[PBE] ScAlGa2N4 (R3m), neutral Ga vacancy (site 2 of 2), under +0.8% of biaxial strain in the (0001) plane, 32-atom cell (remark: doubtful: the moment doesn't fit the electron count, so bands are partly filled on this k-mesh): total magnetization of the cell = 1.837 μ_B, maximum local spin moment = 0.242 μ_B
[PBE+D3(BJ)] SnGeO4(001) surface (#113), 12.2 Å film: EA = 5.8 eV
[r²SCAN] PdAuSn8(010) surface (#21), 11.5 Å film (remark: doubtful): density of states within about 0.2 eV of the Fermi energy = 0.402 states/eV per atom
[PBE+D3(BJ)] stannous iodide (SnI2) (#164): highest phonon frequency at q = 0 for the cell used in the calculation = 137.9 cm⁻¹
[PBE] Li3AgCl3Br(100) surface (#107), 12.9 Å film: E_surf = 0.1 J/m²
[PBEsol] ZrWN2(11-20) surface (#187), 7.3 Å film: average distance from each atom to its closest neighbor = 2.080 Å, film thickness (nucleus to nucleus) = 6.100 Å, minimum distance between any two atoms = 2.015 Å
[PBEsol] rutile-type zirconium oxide (#136), neutral Zr vacancy defect, 24-atom cell: theoretical widest DOS gap near the Fermi level E_F = 2.124 eV, theoretical energy gap between occupied and unoccupied states = 0.067 eV; vs lab value: undoped ZrO2 (P21/c): band gap 5.5 eV
[MACE-MPA-0 (machine-learned potential)] Na8TeSeO10 (#1): modulus of rigidity (Hill average) = 34.57 GPa, E_Hill = 84.82 GPa, highest phonon frequency at q = 0 for the cell used in the calculation = 638.0 cm⁻¹, Poisson's ratio (Hill) = 0.227, longitudinal wave velocity of the polycrystalline aggregate = 5.207 km s⁻¹, S-wave velocity of the polycrystalline material = 3.095 km s⁻¹
[BLYP+D3(BJ)] silicon(IV) oxide (SiO2) (#9), (010) surface plane, 8.8 Å film: IP = 6.3 eV; vs lab value: SiO2 (amorphous): ionisation energy 9.4 eV
[LDA] CsCl-type LaZn (#221), In substitutional on Zn, 1 in 16 (remark: doubtful: it includes the strain energy of another functional's geometry): substitution energy E_sub = -0.5 eV
[PBE+D3(BJ)] BiSbSTe2 (R3m), sheet, 3 layers (remark: doubtful): EA = 4.0 eV
[LDA] Sc2InGaO6 (#146), Zn substitutional on Ga, 1 in 4 (remark: doubtful: it includes the strain energy of another functional's geometry): substitution energy E_sub = 3.1 eV
[PBEsol] HfTiN (Cmmm), Fe substituting for Ti, 1 in 8: density of states within about 0.4 eV of the Fermi energy = 0.547 states/eV per atom, spin polarisation near the Fermi level = 2.39 %, total magnetization of the cell = 1.506 μ_B, maximum local spin moment = 1.343 μ_B
[revPBE+D3(BJ)] AgSe3 (Im-3m) (remark: doubtful): density of states within about 0.4 eV of the Fermi energy = 0.491 states/eV per atom
[PBE] GeSiO4(010) surface (#65), 12.3 Å film: IP = 7.8 eV
[PBE+D4] In2TeSe (R3m), sheet, 2 layers (remark: doubtful): EA = 4.3 eV